Crystal  Space group  System  Functional  Remark  Result  experimental value
matlockite-type SmOCl  -  biaxially strained by -0.8% in the (110) plane  PET-OMat-S (machine-learned potential)  -  volume 18.0 Å³/atom  unstrained SmOCl (P4/nmm): volume = 17.76 Å³/atom (diffraction)
monoclinic MnSnTa2O8  C2/m  FM  DFT-r2SCAN  doubtful: it includes the strain energy of another functional's geometry  formation energy -2.49 eV/atom  -
ThAu2Al2  P4/nmm  +0.75% biaxial strain in the (110) plane  DFT-r2SCAN  -  strain normal to the (110) plane -0.691 %  -
monoclinic RuCo3NiSi10  Cm  -2% strain applied along the [010] axis  DFT-r2SCAN  -  longest distance from Ru to its first shell of neighbours 2.444 Å; mean transverse strain 0.727 %  -